Simulation summary

Calculations on a (100)-oriented MnNb2Si2 surface (space group No. 127) (6.3 Å film) with HSE06 (remark: not the ground state; doubtful: it includes the strain energy of another functional's geometry) yield a surface energy γ of 2.70 J/m2.

Calculations on a (111)-oriented film of Al2Ir6B (about 9 Å thick (on the ordered crystal's own axes), with In for the outermost Al) with MS-PBEl yield a density of electronic states g(E) within roughly 0.2 eV on either side of the Fermi level of 0.869 states/eV per atom.

Calculations on a 2D sheet of CuO2 (space group No. 166) (2 layers) with r²SCAN+D4 yield a calculated VBM–CBM gap of 0.00 eV.

With r²SCAN, we obtain for Be substituting for Ni in wolframite-type NiMoO4 (space group P2/c) (1 in 4) (remark: not the ground state) a cell length a of 4.567 Å, a cell length b of 5.729 Å, a c-axis lattice parameter of 4.821 Å, an average bond length at the dopant site (6 nearest neighbors) of 2.030 Å and a volume change per atom of 0.198 %.

With r²SCAN+rVV10, we obtain for an In dopant on a Cu site in triclinic WCuO4 (1 in 4) (remark: not the ground state) a total spin moment per cell of 2 Bohr magnetons and a highest spin moment of any atom of 0.547 Bohr magnetons.

Calculations on the (100) surface of FePt3 (space group I4/mmm) (3.9 Å film) with PBEsol yield a magnetic moment of 1.11 Bohr magnetons per atom.

With HSE06, we obtain for a (100)-oriented GeO2 surface (space group No. 33) (5.2 Å film) a calculated VBM–CBM gap of 5.53 eV. As measured, bulk GeO2 (rutile, P42/mnm) has a band gap of 4.68 eV (10 K, optical absorption).

Calculations on a neutral interstitial Ne atom in Pt7ScCa2P3 (space group No. 119) (26-atom cell) with optB88-vdW yield a density of electronic states g(E) within roughly 0.4 eV on either side of the Fermi level of 0.334 states/eV per atom.

With BEEF-vdW, we obtain for Lu substituting for Mo in γ-MoC (space group P-6m2) (1 in 18) a density of electronic states g(E) within roughly 0.4 eV on either side of the Fermi level of 0.353 states/eV per atom.

With PBEsol+DMFT, we obtain for a (100)-oriented NiNbSi surface (space group No. 129) (3.5 Å film) a maximum long-time d-shell magnetic moment in the paramagnetic phase of 0.127 Bohr magnetons, a largest instantaneous d-shell moment m_inst of 1.740 Bohr magnetons and a m*/m_band of 1.172.

With vdW-DF2, we obtain for a Mo dopant on an In site (site 1 of 3) in In7Te10 (space group No. 155) (1 in 14) a total spin moment per cell of 1 Bohr magnetons and a highest spin moment of any atom of 0.867 Bohr magnetons.

With HSE06+D3, we obtain for a 2D sheet of ordered InTe0.5Se0.5 (space group No. 186) (2 layers) an electron effective mass m* of 0.17 m_e.